bytízite (Cu3SbSe3) by optB86b-vdW -> volume 20.4 Å³ per atom [experiment: volume 20.70 Å³/atom (diffraction)]
fluorite terbium dioxide, 4f electrons treated as valence by RPBE -> volume 12.9 Å³ per atom [experiment: volume 11.81 Å³/atom (diffraction)]